Simulation summary

When orthorhombic ZnAsP (No. 24) is calculated with LDA, the conduction-band effective mass is 0.20 m_0.
We ran PBEsol on cubic Ti3Rh (No. 221) and found that its ΔH_f is -0.3 eV atom⁻¹.
We ran PBE0 on monoclinic MgCd2Zn4O7 (No. 8) (+1% biaxial strain in the (001) plane, other dimensions held) and found that its calculated band gap is 2.8 eV.
When tetragonal Ta3RuCd2 (No. 123) is calculated with r2SCAN, the density is 13.46 g/cm3, the avg. NN distance r_NN is 2.806 Å, the unit cell dimension a is 2.908 Å, the c-axis lattice parameter is 12.67 Å and the mean distance between the Ta site and its first-shell neighbors is 2.969 Å.
We ran PBEsol on tetragonal NaAuZn2Sn (No. 107) (on the lattice of SrAuZn2Sn) (remark: without LO-TO splitting) and found that its top zone-centre optical mode is 157 cm⁻¹.
We ran r²SCAN+D3(BJ) on tetragonal TaHfW4Mo2 (No. 115) and found that its ΔH_f is -0.1 eV atom⁻¹.
We ran HSE06 on tetragonal La2Zn2AsSbO2 (No. 99) and found that its unit cell dimension a is 4.161 Å, its c-axis lattice parameter is 9.382 Å, its density is 6.515 g/cm3, its avg. NN distance r_NN is 2.503 Å, its shortest Sb nearest-neighbour distance is 2.710 Å and its maximum distance from Sb to its first-shell neighbors is 2.710 Å.
We ran sX-LDA on wurtzite MgTe (P63mc) and found that its mean atomic volume is 32 Å³ per atom. Experiment gives it a volume of 32.42 Å³/atom (diffraction).
When SrZn2In (F-43m) (on the lattice of SrMg2In) is calculated with PBEsol (remark: doubtful), the average Fermi velocity is 7.990 10⁵ m/s.
When rhombohedral LaNiCu2 (No. 160) is calculated with PBEsol, the mean atomic volume is 17 Å³ per atom.
We ran r2SCAN on WNbRuNi (Pmmm) and found that its resistivity ρ at 300 K is 14 μΩ·cm.
When orthorhombic CsRbSbF5 (No. 38) (+1.6% biaxial strain in the (100) plane) is calculated with PBEsol, the E_strain is 0.722 meV per atom and the mean biaxial stress (tension positive) is 0.344 GPa.
When triclinic CoC2N2S2 (No. 2) is calculated with HSE06, the magnetic moment per atom is 0.0 Bohr magnetons per atom.
We ran DD-RSH-CAM on orthorhombic lanthanum tantalate (+1.5% biaxial strain in the (100) plane) and found that its calculated band gap is 6.3 eV.
We ran r2SCAN on tetragonal BaMgAl3 (No. 119) (on the lattice of BaMgGa3) and found that its ab-plane electron-phonon resistivity at 300 K is 16.78 μΩ·cm, its phonon-limited resistivity along the c axis at 300 K is 33.99 μΩ·cm, its electron-phonon interaction constant lambda is 0.291 and its conduction-electron mean free path at 300 K is 11.39 nm.
We ran PBEsol on orthorhombic InGaAl3P5 (No. 44) (+1% biaxial strain in the (001) plane) and found that its static dielectric constant ε_0 is 12.
When tetragonal cobalt monoboride (No. 141) is calculated with TM, the DOS near E_F (about ±0.2 eV) is 0.665 states/eV per atom.
When KLiMgTe2 (P3m1) is calculated with vdW-DF3-opt2, the lowest Γ-point phonon frequency excluding acoustic modes (imaginary reported as negative) is 57.20 cm⁻¹.
We ran rigid-ion Morse (force field) on orthorhombic BTO (No. 38) (remark: doubtful) and found that its mean atomic volume is 13 Å³ per atom. Measurements on it find a volume of 12.87 Å³/atom (diffraction).
When monoclinic Zn3SSeTe (No. 8) (+2.25% shear strain between [001] and [010]) is calculated with r²SCANh, the calculated band gap is 2.2 eV.
When tetragonal Ti3WNi2 (No. 123) is calculated with MACE-MPA-0 (machine-learned potential), the G_VRH is 46.75 GPa, the modulus of elasticity (Hill average) is 127.4 GPa, the C11 is 211.8 GPa, the C12 is 142.8 GPa, the C13 is 114.5 GPa and the C33 is 219.9 GPa.
When CdZn6S7 (R3m) is calculated with PBEsol, the compression modulus is 75 GPa.
When TaNb (P21/m) is calculated with PBEsol, the mean atomic volume is 18 Å³ per atom.
When rhombohedral InAl3N3As (No. 160) (+1.5% biaxial strain in the (0001) plane) is calculated with LDA, the calculated band gap is 0.0 eV.
We ran rSCAN on calcite calcium carbonate (+0.75% biaxial strain in the (10-10) plane) and found that its calculated band gap is 5.7 eV.
We ran SevenNet-0 (machine-learned potential) on hexagonal CaNbB4 (No. 191) and found that its C44 is 98.81 GPa, its Poisson's ratio (Hill) is 0.298, its v_L (polycrystal) is 8.764 km/s, its aggregate shear-wave velocity V_S is 4.703 km/s and its Debye temperature derived from elastic moduli is 716.2 K.
When trigonal SrV2PdSe8 (No. 147) is calculated with LDA+U (remark: without LO-TO splitting), the top zone-centre optical mode is 390 cm⁻¹.
When orthorhombic Hf2VCN2 (No. 44) (on the lattice of Hf2TiCN2) is calculated with HSE06, the calculated band gap is 0.0 eV.
We ran PBEsol on HSE06 bands+SOC on tetragonal Ca2SSe (No. 123) and found that its μ_n (directional avg., T = 300 K) is 66.43 cm²/(V s), its ab-plane electron mobility μ_e at T = 300 K is 68.06 cm²/(V s), its c-axis component of the electron mobility tensor at 300 K is 63.17 cm²/(V s), its orientation-averaged mobility of holes at 300 K is 36.20 cm²/(V s), its mobility of holes parallel to the basal plane at T = 300 K is 39.33 cm²/(V s) and its hole mobility parallel to c at T = 300 K is 29.94 cm²/(V s).
We ran AM05 on CaPb2F6 (Immm) and found that its hole effective mass (harmonic mean over directions) is 2.979 m_0.
When MgV3N (Pm-3m) is calculated with r2SCAN, the ΔH_f is -0.4 eV atom⁻¹.
We ran PBE0 on monoclinic BiAlS3 (No. 11) and found that its calculated direct gap E_g,dir is 2.788 eV.